{"compound": "GaAl2P2N", "space_group": "Imm2", "method": "evGW0@r²SCAN", "calculated smallest direct gap [eV]": 1.903}
{"compound": "Ba5P4", "space_group": "Cmce, no. 64", "system": "(001) plane strained biaxially by +1.5%", "method": "HSE06", "calculated band gap [eV]": 1.60}
{"compound": "TlCuMg4", "space_group": "I422, no. 97", "method": "r²SCAN", "density [g/cm³]": 4.830, "mean distance to the nearest neighbour [Å]": 2.832, "lattice constant a [Å]": 6.808, "lattice constant c [Å]": 5.417, "mean distance from the Cu site to its 10 nearest neighbours [Å]": 2.857}
{"compound": "CO2", "space_group": "R-3c", "system": "at 3 GPa", "method": "optB88-vdW", "volume [Å³/atom]": 11.7, "measured": "CO2 (Pa-3) at ambient pressure: volume = 14.82 Å³/atom (150 K, diffraction)"}